Relaxed structures from a DFT study of interstitial C in Al2O3 (R-3c)

They can include metastable forms, forms that only their symmetry keeps from distorting, and reference structures, such as a clean host or a free molecule. Many lattices were held, and may come from another functional.

A supercell with the defect (32 Al, 1 C and 48 O atoms, charge -2), relaxed in r2SCAN:
81
Lattice="-4.7539 -8.2341 0 -9.5079 0 0 -4.7539 -2.7447 -8.6536" pbc="T T T"
Al -14.274 -8.198 -8.431
Al -9.507 -8.215 -8.415
Al -11.894 -4.117 -8.434
Al -7.219 -4.031 -8.082
O -9.044 -4.192 -7.765
O -13.358 -9.548 -7.689
O -6.262 -2.488 -7.692
O -8.577 -9.582 -7.578
O -15.917 -8.326 -7.58
O -11.149 -8.285 -7.575
O -13.545 -6.729 -7.574
O -8.779 -6.73 -7.565
O -11.022 -5.511 -7.605
O -6.208 -5.515 -7.557
O -13.535 -4.216 -7.572
O -11.189 -2.609 -7.589
Al -9.523 -2.651 -6.757
Al -7.144 -6.881 -6.677
Al -11.895 -6.828 -6.731
Al -4.729 -2.73 -6.712
Al -16.649 -9.61 -6.252
Al -11.818 -9.518 -6.257
Al -9.494 -5.46 -6.258
O -7.466 -3.886 -6.265
Al -14.251 -5.49 -6.234
C -8.03 -2.696 -5.502
O -15.054 -9.668 -5.417
O -10.151 -9.692 -5.415
O -7.852 -8.187 -5.389
O -12.622 -8.061 -5.428
O -15.173 -6.871 -5.394
O -10.429 -6.863 -5.41
O -12.607 -5.594 -5.401
O -10.297 -4.06 -5.414
O -12.768 -2.74 -5.405
O -7.94 -5.825 -5.276
O -5.316 -4.024 -5.318
Al -14.258 -8.262 -4.572
Al -9.491 -8.225 -4.556
Al -7.088 -4.169 -4.578
Al -11.883 -4.114 -4.554
Al -11.883 -6.861 -4.103
Al -9.454 -2.818 -4.148
Al -4.729 -2.743 -4.07
Al -7.135 -6.911 -4.046
O -10.972 -8.245 -3.272
O -8.781 -1.261 -3.27
O -6.21 -8.246 -3.213
O -13.526 -6.973 -3.248
O -8.786 -7.021 -3.194
O -11.157 -5.398 -3.231
O -6.389 -5.4 -3.245
O -8.592 -4.173 -3.197
O -3.805 -4.123 -3.221
O -11.129 -2.869 -3.237
O -6.354 -2.885 -3.192
O -4.01 -1.276 -3.21
Al -9.512 -5.516 -2.396
Al -4.746 -5.493 -2.406
Al -7.142 -1.389 -2.443
Al -2.358 -1.399 -2.302
Al -9.504 -8.255 -1.909
Al -14.269 -8.239 -1.925
Al -11.879 -4.112 -1.919
Al -7.144 -4.113 -1.937
O -7.86 -8.351 -1.056
O -12.627 -8.335 -1.09
O -10.261 -6.755 -1.1
O -5.474 -6.718 -1.116
O -12.803 -5.485 -1.077
O -8.044 -5.479 -1.097
O -10.242 -4.234 -1.07
O -5.485 -4.233 -1.085
O -3.114 -2.662 -1.081
O -7.889 -2.632 -1.094
O -10.406 -1.372 -1.09
O -5.734 -1.375 -1.14
Al -7.13 -6.848 -0.263
Al -4.779 -2.734 -0.289
Al -11.894 -6.857 -0.239
Al -9.543 -2.718 -0.237

A supercell with the defect (64 Al, 1 C and 96 O atoms, charge -2), relaxed in r2SCAN:
161
Lattice="9.5079 -5.4894 -4.3268 0 10.9788 -4.3268 9.5079 5.4894 4.3268" pbc="T T T"
O 8.005 5.754 -7.701
O 10.245 4.01 -7.564
Al 9.54 5.507 -6.714
O 6.824 4.36 -6.256
Al 7.198 6.948 -6.263
Al 11.898 6.879 -6.254
Al 9.537 2.739 -6.235
C 6.227 5.538 -5.502
O 8.795 -1.472 -5.422
O 8.601 1.361 -5.4
O 11.192 2.619 -5.409
O 11.029 5.512 -5.403
O 13.542 6.747 -5.419
O 8.87 6.779 -5.422
O 15.895 8.326 -5.41
O 6.4 8.414 -5.421
O 11.156 8.36 -5.419
O 3.824 9.606 -5.407
O 8.969 4.206 -5.311
Al 9.52 0.001 -4.57
Al 7.183 4.071 -4.57
Al 11.901 4.118 -4.57
Al 4.75 8.203 -4.586
Al 9.527 8.243 -4.563
Al 14.244 8.248 -4.609
Al 9.511 -2.741 -4.097
Al 7.117 1.339 -4.051
Al 11.896 1.376 -4.101
Al 4.813 5.399 -4.148
Al 9.532 5.487 -4.073
Al 14.27 5.504 -4.086
Al 2.374 9.603 -4.091
Al 7.126 9.605 -4.092
Al 11.892 9.606 -4.087
Al 16.556 9.693 -3.736
O 14.73 9.527 -3.42
O 10.461 -4.098 -3.253
O 7.867 -2.785 -3.255
O 10.241 -1.254 -3.254
O 12.804 0.007 -3.263
O 12.627 2.854 -3.256
O 15.183 4.116 -3.269
O 3.122 5.359 -3.253
O 5.475 6.965 -3.262
O 8.051 8.225 -3.253
O 12.748 8.192 -3.271
O 3.113 11.087 -3.253
O 12.568 11.119 -3.257
O 8.061 0.003 -3.231
O 5.47 1.219 -3.197
O 10.246 1.264 -3.247
O 3.096 2.836 -3.224
O 7.876 2.828 -3.229
O 5.677 4.056 -3.176
O 10.466 4.117 -3.215
O 7.918 5.348 -3.179
O 12.629 5.373 -3.241
O 17.365 5.376 -3.243
O 0.743 6.972 -3.242
O 10.237 6.972 -3.23
O 14.992 6.982 -3.238
O 3.297 8.239 -3.243
O 17.573 8.201 -3.23
O 5.483 9.493 -3.247
O 10.233 9.498 -3.244
O 7.853 11.084 -3.239
O 5.67 12.34 -3.24
Al 11.885 -1.362 -2.413
Al 7.115 -1.344 -2.401
Al 4.749 2.718 -2.381
Al 9.52 2.747 -2.395
Al 14.27 2.744 -2.423
Al 2.401 6.847 -2.423
Al 7.127 6.833 -2.434
Al 16.625 6.841 -2.354
Al 11.884 6.855 -2.397
Al 4.754 10.968 -2.405
Al 9.495 10.975 -2.398
Al 14.236 11.082 -2.43
Al 4.745 -0.009 -1.916
Al 9.507 0.003 -1.92
Al 14.265 0.002 -1.921
Al 2.393 4.115 -1.93
Al 7.127 4.102 -1.919
Al 11.887 4.116 -1.925
Al 16.653 4.102 -1.941
Al 4.762 8.224 -1.942
Al 9.5 8.223 -1.922
Al 14.265 8.261 -1.931
Al 7.121 12.363 -1.907
Al 11.84 12.369 -1.924
O 8.595 -1.361 -1.072
O 13.295 -1.369 -1.14
O 1.647 -0.099 -1.083
O 6.403 -0.092 -1.076
O 11.142 -0.099 -1.085
O 15.9 -0.099 -1.076
O 4.025 1.477 -1.069
O 8.78 1.481 -1.072
O 13.509 1.494 -1.117
O 6.216 2.733 -1.051
O 10.961 2.743 -1.082
O 1.467 2.753 -1.084
O 15.72 2.751 -1.134
O 4.025 3.996 -1.063
O 8.778 3.992 -1.062
O 13.533 4.012 -1.091
O 15.92 5.516 -1.067
O 1.659 5.596 -1.089
O 6.404 5.595 -1.08
O 11.15 5.592 -1.079
O 13.322 6.85 -1.083
O 3.849 6.851 -1.093
O 8.586 6.859 -1.073
O 6.406 8.115 -1.095
O 11.132 8.114 -1.067
O 4.038 9.712 -1.088
O 8.77 9.713 -1.087
O 13.457 9.66 -1.084
O 6.212 10.974 -1.083
O 10.939 10.979 -1.082
O 8.771 12.237 -1.073
O 13.441 12.294 -1.095
O 11.127 13.852 -1.083
O 15.824 7.9 -0.956
Al 16.633 1.389 -0.273
Al 2.381 1.377 -0.237
Al 7.134 1.374 -0.218
Al 11.876 1.377 -0.243
Al 4.762 5.482 -0.237
Al 9.502 5.484 -0.23
Al 14.265 5.498 -0.242
Al 7.125 9.599 -0.249
Al 11.868 9.603 -0.24
Al 9.464 13.752 -0.235
Al 14.244 2.77 0.205
Al 7.136 6.849 0.229
Al 11.883 6.858 0.236
Al 9.502 10.993 0.242
Al 4.769 2.75 0.257
Al 9.49 2.753 0.252
O 15.165 1.432 0.958
O 10.401 1.382 1.089
O 3.115 2.637 1.08
O 7.853 2.632 1.101
O 12.589 2.654 1.057
O 5.489 4.232 1.096
O 10.235 4.234 1.076
O 14.976 4.232 1.08
O 8.046 5.488 1.092
O 12.793 5.486 1.083
O 10.238 6.749 1.079
O 5.484 6.752 1.067
O 7.865 8.347 1.062
O 10.426 9.611 1.076
Al 11.873 4.122 1.923
Al 9.516 8.235 1.914
Al 7.132 4.115 2.034
Al 9.496 5.493 2.413
O 8.605 4.125 3.236
O 8.788 7.018 3.204

A supercell with the defect (32 Al, 1 C and 48 O atoms, charge -2), relaxed in HSE06:
81
Lattice="-4.7509 -8.2288 0 -9.5018 0 0 -4.7509 -2.7429 -8.6486" pbc="T T T"
Al -14.265 -8.19 -8.427
Al -9.5 -8.209 -8.409
Al -11.885 -4.115 -8.43
Al -7.214 -4.029 -8.07
O -9.035 -4.19 -7.76
O -13.351 -9.539 -7.689
O -6.26 -2.489 -7.687
O -8.571 -9.575 -7.574
O -15.907 -8.32 -7.576
O -11.141 -8.281 -7.569
O -13.535 -6.722 -7.571
O -8.772 -6.725 -7.56
O -11.013 -5.506 -7.602
O -6.203 -5.51 -7.552
O -13.525 -4.212 -7.569
O -11.182 -2.607 -7.587
Al -9.518 -2.643 -6.76
Al -7.139 -6.877 -6.674
Al -11.886 -6.822 -6.729
Al -4.725 -2.728 -6.708
Al -9.485 -5.455 -6.254
O -7.464 -3.883 -6.254
Al -16.639 -9.603 -6.248
Al -11.809 -9.51 -6.25
Al -14.241 -5.486 -6.23
C -8.024 -2.704 -5.514
O -15.043 -9.662 -5.417
O -10.143 -9.686 -5.411
O -7.846 -8.182 -5.386
O -12.613 -8.054 -5.425
O -15.162 -6.867 -5.392
O -10.422 -6.858 -5.408
O -12.598 -5.59 -5.399
O -10.29 -4.059 -5.411
O -12.759 -2.738 -5.403
O -7.933 -5.823 -5.273
O -5.311 -4.02 -5.316
Al -14.248 -8.256 -4.571
Al -9.483 -8.218 -4.555
Al -7.079 -4.17 -4.572
Al -11.874 -4.111 -4.553
Al -9.443 -2.818 -4.15
Al -11.874 -6.856 -4.101
Al -4.723 -2.74 -4.068
Al -7.128 -6.908 -4.043
O -10.963 -8.24 -3.272
O -8.773 -1.259 -3.271
O -6.204 -8.241 -3.211
O -13.516 -6.968 -3.246
O -8.779 -7.017 -3.192
O -11.149 -5.395 -3.229
O -6.383 -5.396 -3.244
O -8.584 -4.171 -3.196
O -3.802 -4.12 -3.22
O -11.12 -2.867 -3.237
O -6.35 -2.883 -3.192
O -4.006 -1.275 -3.209
Al -9.504 -5.512 -2.397
Al -4.741 -5.49 -2.405
Al -7.136 -1.387 -2.445
Al -2.354 -1.399 -2.3
Al -14.259 -8.234 -1.924
Al -9.496 -8.249 -1.908
Al -11.87 -4.109 -1.919
Al -7.138 -4.109 -1.934
O -12.617 -8.33 -1.091
O -7.854 -8.346 -1.056
O -10.254 -6.749 -1.102
O -5.47 -6.713 -1.115
O -12.795 -5.481 -1.077
O -8.038 -5.474 -1.098
O -10.234 -4.23 -1.07
O -5.48 -4.23 -1.084
O -3.109 -2.661 -1.082
O -7.882 -2.629 -1.095
O -10.397 -1.37 -1.092
O -5.729 -1.374 -1.14
Al -7.126 -6.844 -0.264
Al -4.773 -2.731 -0.291
Al -11.885 -6.852 -0.241
Al -9.536 -2.715 -0.24

A supercell with the defect (32 Al, 1 C and 48 O atoms, charge -2), relaxed in PBEsol:
81
Lattice="-4.7727 -8.2666 0 -9.5455 0 0 -4.7727 -2.7555 -8.6721" pbc="T T T"
Al -11.939 -4.133 -8.451
Al -14.329 -8.228 -8.447
Al -9.542 -8.245 -8.427
Al -7.248 -4.052 -8.118
O -9.087 -4.197 -7.798
O -13.407 -9.582 -7.706
O -6.291 -2.502 -7.707
O -8.61 -9.619 -7.595
O -15.98 -8.36 -7.595
O -11.191 -8.32 -7.591
O -13.596 -6.752 -7.59
O -8.81 -6.749 -7.58
O -11.06 -5.531 -7.625
O -6.229 -5.538 -7.572
O -13.588 -4.234 -7.589
O -11.236 -2.617 -7.607
Al -9.561 -2.657 -6.781
Al -11.937 -6.853 -6.747
Al -7.169 -6.908 -6.691
Al -4.749 -2.742 -6.729
Al -16.715 -9.648 -6.263
Al -11.865 -9.559 -6.266
Al -9.517 -5.47 -6.271
O -7.517 -3.918 -6.282
Al -14.308 -5.511 -6.245
C -8.059 -2.724 -5.528
O -15.111 -9.709 -5.429
O -10.188 -9.73 -5.426
O -7.879 -8.219 -5.399
O -12.668 -8.092 -5.439
O -15.231 -6.899 -5.403
O -10.469 -6.884 -5.424
O -12.656 -5.617 -5.412
O -10.337 -4.072 -5.429
O -12.821 -2.752 -5.417
O -7.967 -5.854 -5.278
O -5.342 -4.037 -5.332
Al -14.311 -8.295 -4.586
Al -9.526 -8.252 -4.571
Al -7.113 -4.191 -4.585
Al -11.929 -4.13 -4.567
Al -9.487 -2.83 -4.163
Al -11.927 -6.886 -4.11
Al -4.747 -2.75 -4.078
Al -7.158 -6.942 -4.047
O -11.011 -8.276 -3.281
O -13.578 -7.003 -3.254
O -8.815 -1.266 -3.28
O -6.228 -8.282 -3.218
O -8.819 -7.051 -3.198
O -11.202 -5.416 -3.238
O -6.412 -5.421 -3.249
O -8.622 -4.189 -3.204
O -3.818 -4.136 -3.228
O -11.171 -2.88 -3.245
O -6.379 -2.899 -3.2
O -4.024 -1.278 -3.217
Al -7.169 -1.394 -2.456
Al -9.548 -5.537 -2.404
Al -4.761 -5.514 -2.413
Al -2.366 -1.404 -2.314
Al -14.324 -8.271 -1.924
Al -9.541 -8.287 -1.91
Al -11.924 -4.126 -1.921
Al -7.171 -4.128 -1.937
O -12.674 -8.37 -1.093
O -7.887 -8.384 -1.061
O -10.3 -6.779 -1.103
O -5.493 -6.743 -1.117
O -12.855 -5.505 -1.079
O -8.077 -5.499 -1.099
O -10.28 -4.251 -1.072
O -5.504 -4.253 -1.087
O -3.121 -2.667 -1.078
O -7.919 -2.64 -1.098
O -10.451 -1.376 -1.087
O -5.761 -1.382 -1.149
Al -7.157 -6.873 -0.265
Al -4.8 -2.744 -0.295
Al -11.94 -6.883 -0.243
Al -9.578 -2.729 -0.239
